Calculated properties

[DFT-r2SCAN] Sc8As3PS3 (R-3m, #166): reflectance (450 nm) = 34 %, reflectance (550 nm) = 29 %, reflectance (633 nm) = 27 %, reflectance (650 nm) = 26 %
[r²SCAN+rVV10] CaLa2Te3 (Immm, #71): band centre from the Fermi level (filled shells, Te 5p) = -3.93 eV
[r²SCAN+U] Bi2FeTiO6 (Pm, #6): net magnetic moment = 0.00 μB per atom
[DFT-r2SCAN] Hf4Ag3Au (P4mm, #99): states at Fermi level with spin-orbit coupling = 0.48 per eV per atom
[DFT-r2SCAN] MnPd8Sn2 (Immm, #71), 119Sn Mössbauer spectrum: isomer shift against CaSnO3 or SnO2 (Sn) = 1.55 mm/s, quadrupole splitting (Sn) = 0.24 mm/s, field gradient Vzz (Sn) = -2.64 ×10²¹ V/m², field gradient's asymmetry (Sn) = 0.82
[DFT-r2SCAN] NiIr2 (Cm): magnetisation = 0.45 T, spin polarisation at Fermi level = -22 %
[DFT-r2SCAN] EuCrH5 (Pnma, #62): volume = 9.3 Å³ per atom
[DFT-r2SCAN] Ca2CuGa7 (P4mm, #99): colour CIELAB (L*) = 82, colour CIELAB (a*) = 1, colour CIELAB (b*) = -1, colour CIELAB (C*) = 2
[DFT-HSE06] AgTa2F11 (Ibam, #72): calculated least direct gap = 4.75 eV, calculated band gap with spin-orbit coupling = 4.46 eV, calculated least direct gap with spin-orbit coupling = 4.50 eV
[DFT-r2SCAN] Cu2CdGeSe3S (Cm, #8): bulk over shear modulus = 2.57, longitudinal sound speed = 4.33 km/s, transverse sound speed = 2.19 km/s, mean sound speed = 2.45 km/s, Debye temperature = 260 K, minimum lattice thermal conductivity = 0.61 W/(m K)
[DFT-r2SCAN] Na4CrTi3S8 (R3m, #160): formation energy = -1.50 eV per atom
[r²SCAN+rVV10] HgInSeI (P3m1, #156): electron mass (in the ab plane) = 0.16 m_e, electron mass (along c) = 0.13 m_e
[r²SCAN shifted to the HSE06 gap] rutile magnesium fluoride: refractive index at 589 nm (across c) = 1.37, refractive index at 589 nm (along c) = 1.39 [experimental value: refractive index = 1.38 (at 590 nm, in the basal plane), refractive index = 1.39 (at 589 nm, along c)]
[DFT-r2SCAN] Gd3Rh2Ag (P4/mmm, #123), 155Gd Mössbauer spectrum: mean isomer shift against a source in SmPd3 = 0.09 mm/s
[r²SCAN+rVV10] potassium pentadecaphosphide (P-1, #2): electron mass (at 20° from [1−10]) = 0.61 m_e, electron mass (at 20° from [111]) = 1.3 m_e, electron mass (at 15° from [11−1]) = 1.9 m_e
[DFT-r2SCAN] Fe3Pt4Zn (Pmmm, #47): mean Bader basin volume (Fe) = 9.9 Å³, mean Bader basin volume (Pt) = 18.1 Å³, mean Bader basin volume (Zn) = 10.2 Å³
[DFT-r2SCAN] Hf6FeSb2 (P-62m): mean Bader basin volume (Hf) = 17.6 Å³, mean Bader basin volume (Fe) = 20.9 Å³, mean Bader basin volume (Sb) = 29.3 Å³
[r²SCAN+U] Sr18Ni13O42 (P1, #1): nearest neighbours (Ni–O) = 1.81 Å, nearest neighbours (Sr–O) = 2.39 Å
[r²SCAN+rVV10 shifted to the HSE06 gap] C9H16O5 (P21): onset of direct absorption at 1 per μm = 7.60 eV, calculated onset above band gap = 0.33 eV, onset of direct absorption at 10 per μm = 8.26 eV, direct absorption at 589 nm = 0.00 per μm, efficiency of an ideal solar cell 0.5 μm thick by direct absorption = 0.0 %
[DFT-HSE06] Fr3Bi2Cl9 (P-3m1): calculated least direct gap = 3.87 eV, calculated band gap with spin-orbit coupling = 2.76 eV, calculated least direct gap with spin-orbit coupling = 2.89 eV
[r²SCAN+rVV10] BaAcAgS3 (Cmcm, #63): formation energy = -1.94 eV per atom
[DFT-r2SCAN] Ni2PtZn2 (C2/m): permittivity at 633 nm (ε1) = -6.7, permittivity at 633 nm (ε2) = 18
[r²SCAN+SOC] Cr2Pt8P (P4/mmm, #123): orbital moments (spins along c, Cr) = 0.142 μB, orbital moments (spins along c, P) = 0.000 μB, orbital moments (spins along a, Cr) = 0.147 μB, orbital moments (spins along a, P) = 0.003 μB
[r²SCAN+rVV10] C8H12Cl4FeN6 (P-1, #2): hole mass (at 17° from [101]) = 5.5 m_e, hole mass (at 14° from a) = 30 m_e